Simulation summary

HSE06@PBE gives BaCaHf2O6 (P4/mmm) (at 10 GPa) a theoretical band gap of 5.53 eV. SCAN gives F3HHgMg (Cmcm, #63) a theoretical band gap of 3.37 eV. Measurements on unstrained CdTe (zincblende, F-43m) find a band gap of 1.43 eV (298 K). PBE0 gives zinc-blende CdTe (F-43m, #216) (+2.4% uniaxial strain along [110], other dimensions held) a theoretical band gap of 1.84 eV. GFN1-xTB (tight binding) predicts that Ge3Si3C (Cm) (+2% uniaxial strain along [001], other dimensions held) has a theoretical band gap of 0.00 eV. PBEsol predicts that γ2′-AuCd has a theoretical band gap of 0.00 eV. HSE06@PBE predicts that CaMgS2 (R-3m) has a theoretical band gap of 4.00 eV. r2SCAN+rVV10 gives ordered GeSe0.75Te0.25 (Pm, #6) (-3% biaxial strain in the (001) plane) (remark: doubtful: the gap is so narrow that the bands may be crossed or inverted) a theoretical band gap of 0.09 eV. HSE06 gives O8Si3Ti (P3m1, #156) a theoretical band gap of 6.08 eV. In the lab, Mg0.25Zn0.75O (alloy, P63mc) shows a band gap of 3.83 eV (film, optical absorption). WC gives ordered Mg0.25Zn0.75O (Amm2, #38) a theoretical band gap of 1.19 eV. revPBE predicts that K6ZnSe4 (P63mc) (-0.75% biaxial strain in the (0001) plane) has a theoretical band gap of 2.08 eV. PBE gives In5N6Y (P2/m, #10) (remark: doubtful: so small a gap may close between the k-points) a theoretical band gap of 0.04 eV. r2SCAN predicts that TaW (P2/m) (+0.5% uniaxial strain along [100]) has a theoretical band gap of 0.00 eV. HSEsol predicts that a 2D form of HfPbSe2Te2 has a theoretical band gap of 0.00 eV. HSE06 predicts that BiTaTe4 (Pmn21, #31) has a theoretical band gap of 0.00 eV. LDA predicts that O6PbPt2Sr (P-6m2, #187) has a theoretical band gap of 0.89 eV. HSE06@PBE gives AlGaB2N4 (Amm2) (-1% uniaxial strain along [001]) a theoretical band gap of 4.50 eV. PBEsol predicts that Ba2TaSnO6 (P4/mmm) (+3.6% biaxial strain in the (001) plane, other dimensions held) has a theoretical band gap of 0.00 eV. HSE06@PBE predicts that ordered GeS0.5Te0.5 (R3m, #160) (+1.5% biaxial strain in the (10-10) plane) has a theoretical band gap of 0.44 eV. LDA predicts that C4Ge4NbSi7 (P3m1, #156) has a theoretical band gap of 0.00 eV. HSEsol gives C3Si2 (R3m, #160) a theoretical band gap of 1.06 eV. PBE gives ordered Sc0.5In0.5N (P4/mmm, #123) (+0.75% uniaxial strain along [001]) a theoretical band gap of 0.35 eV. HSE06@PBE predicts that O7P2Zn2 (C2/m, #12) (on the lattice of Zn2As2O7) has a theoretical band gap of 4.67 eV. As measured, SnS0.8Se0.2 (alloy, orthorhombic, Pnma) has a smallest direct gap of 1.2 eV (film, UV-Vis transmission). PBE predicts that ordered SnS0.8Se0.2 (C2/m, #12) (on the lattice of Pb5S4Se) has a theoretical band gap of 0.00 eV. LDA predicts that MoSeTe (P3m1, #156) has a theoretical band gap of 0.38 eV. LDA predicts that HgSnSTe (P4/mmm) has a theoretical band gap of 0.00 eV. PBE0@PBE predicts that ordered HgBr0.5I0.5 (I4mm, #107) (+3% biaxial strain in the (110) plane, other dimensions held) has a theoretical band gap of 3.06 eV. As measured, Mg0.5Zn0.5O (alloy) has a band gap of 4.5 eV (film). PBE0@PBE gives ordered Mg0.5Zn0.5O (P3m1, #156) a theoretical band gap of 4.21 eV. In experiments on unstrained Lu2O3 (cubic, Ia-3), the band gap is 5.8 eV. HSE06 predicts that A-type Lu2O3 (on the lattice of Y2O3) has a theoretical band gap of 5.36 eV. Experimentally, ZnSe0.5Te0.5 (alloy, F-43m) has a band gap of 2.3 eV. PBE gives ordered ZnSe0.5Te0.5 (P2, #3) a theoretical band gap of 0.49 eV. PBEsol+D3(BJ) gives Ge2Hg3MgSe8 (C2, #5) (+1.6% biaxial strain in the (001) plane, other dimensions held) a theoretical band gap of 0.39 eV. PBE gives FeRuCo3Ni3 (P-4m2) (+2% uniaxial strain along [100]) a theoretical band gap of 0.00 eV. As measured, W0.5Mo0.5Se2 (monolayer, P63/mmc) has an optical gap of 1.65 eV (monolayer, 12 K, photoluminescence). LDA predicts that ordered W0.5Mo0.5Se2 (P-6m2, #187) (+1.5% biaxial strain in the (0001) plane) has a theoretical band gap of 0.71 eV.